{"formula": "LuAcS3", "sg": "Pnma", "xc": "HSE", "calculated direct band gap [eV]": 3.51, "calculated electronic band gap E_g with SOC included [eV]": 3.45}
{"formula": "Hf3SiO8", "sg": "I-42m", "xc": "HSE", "calculated direct band gap [eV]": 6.56, "calculated electronic band gap E_g with SOC included [eV]": 6.30, "mass density [g/cm³]": 9.07, "formation energy with respect to competing phases [meV/atom]": 65}
{"formula": "LaBiAl2O6", "sg": "R3", "xc": "HSE", "calculated direct band gap [eV]": 4.82, "mass density [g/cm³]": 7.59, "formation energy with respect to competing phases [meV/atom]": 45}
{"formula": "GeSi4H2Cl", "sg": "C2/m", "xc": "HSE", "calculated direct band gap [eV]": 2.16, "calculated electronic band gap E_g with SOC included [eV]": 1.88}
{"formula": "lithium zirconium oxide (Li2ZrO3)", "sg": "C2/c", "xc": "HSE", "calculated direct band gap [eV]": 6.02, "calculated electronic band gap E_g with SOC included [eV]": 5.83}
{"formula": "Rb3BaIO6", "sg": "R-3c", "xc": "HSE", "calculated direct band gap [eV]": 3.63}
{"formula": "GaAl3Te4", "sg": "R-3m", "xc": "HSE06+D3", "calculated direct band gap [eV]": 0.62, "mass density [g/cm³]": 4.68}
{"formula": "Sr2CaO3", "sg": "P-3m1", "xc": "HSE", "calculated direct band gap [eV]": 5.05, "calculated electronic band gap E_g with SOC included [eV]": 4.85}
{"formula": "Cs2SiSb2", "sg": "Ibam", "xc": "HSE", "calculated direct band gap [eV]": 1.60, "calculated electronic band gap E_g with SOC included [eV]": 1.21}
{"formula": "spinel CdIn2Se4", "sg": "Fd-3m", "xc": "r²SCAN+rVV10", "calculated direct band gap [eV]": 0.90, "experiment": "CdIn2Se4 (α, P-42m): smallest direct gap 1.64 eV (optical absorption)"}
{"formula": "CsAg2CdAlS4", "sg": "P2/c", "xc": "HSE", "calculated direct band gap [eV]": 3.32}
{"formula": "Al2GeTe2", "sg": "P3m1", "xc": "HSE", "calculated direct band gap [eV]": 1.48, "calculated electronic band gap E_g with SOC included [eV]": 1.24}
{"formula": "RbScTe2", "sg": "P6_3/mmc", "xc": "HSE", "calculated direct band gap [eV]": 2.29, "calculated electronic band gap E_g with SOC included [eV]": 1.30}
{"formula": "MgAlSbTe", "sg": "Pca2_1", "xc": "HSE", "calculated direct band gap [eV]": 2.60, "calculated electronic band gap E_g with SOC included [eV]": 2.21}
{"formula": "Ge9O17", "sg": "P2_1", "xc": "HSE", "calculated direct band gap [eV]": 2.84}
{"formula": "Sr5Nb2O10", "sg": "C2", "xc": "HSE", "calculated direct band gap [eV]": 4.12}
{"formula": "Hf7SnO15", "sg": "P21", "xc": "HSE", "calculated direct band gap [eV]": 2.68}
{"formula": "Cd2ZnBeTe4", "sg": "I-42m", "xc": "HSE06+D3", "calculated direct band gap [eV]": 2.30, "mass density [g/cm³]": 5.89}
{"formula": "caesium pertechnetate (CsTcO4)", "sg": "Pbcn", "xc": "HSE", "calculated direct band gap [eV]": 5.02}
{"formula": "RbNa2Th6Mg8P8N6H", "sg": "R3m", "xc": "HSE", "calculated direct band gap [eV]": 0.93}
{"formula": "Cd2TiGeO6", "sg": "P2_1/c", "xc": "HSE", "calculated direct band gap [eV]": 3.60, "calculated electronic band gap E_g with SOC included [eV]": 3.60}
{"formula": "K2BaO2", "sg": "P-3m1", "xc": "HSE", "calculated direct band gap [eV]": 4.00, "calculated electronic band gap E_g with SOC included [eV]": 3.61}
{"formula": "Sm6ReO12", "sg": "R-3", "xc": "HSE", "remark": "4f levels left out", "calculated direct band gap [eV]": 1.65}
{"formula": "divanadium trioxide (V2O3)", "sg": "Ia-3", "xc": "HSE", "calculated direct band gap [eV]": 2.22, "mass density [g/cm³]": 4.83, "formation energy with respect to competing phases [meV/atom]": -74, "experiment": "V2O3 (C2/c): band gap 0.6 eV (at an unstated temperature); V2O3 (rhombohedral, R-3c): density 5.01 g/cm³ (X-ray density)"}
{"formula": "La12W4O25Cl10", "sg": "P1", "xc": "HSE", "calculated direct band gap [eV]": 3.81}
{"formula": "Ag3PbZn4In(AsO4)6", "sg": "C2", "xc": "HSE", "calculated direct band gap [eV]": 1.36, "calculated electronic band gap E_g with SOC included [eV]": 1.27}
{"formula": "AgZn2AlS4", "sg": "I-42m", "xc": "HSE", "calculated direct band gap [eV]": 3.03, "calculated electronic band gap E_g with SOC included [eV]": 3.03, "mass density [g/cm³]": 3.96, "formation energy with respect to competing phases [meV/atom]": 11}
{"formula": "Li5InTe3", "sg": "Cmcm", "xc": "HSE", "calculated direct band gap [eV]": 0.58, "calculated electronic band gap E_g with SOC included [eV]": 0.56}
{"formula": "βII-dilithium manganese silicate", "xc": "r²SCAN+U", "calculated direct band gap [eV]": 3.97}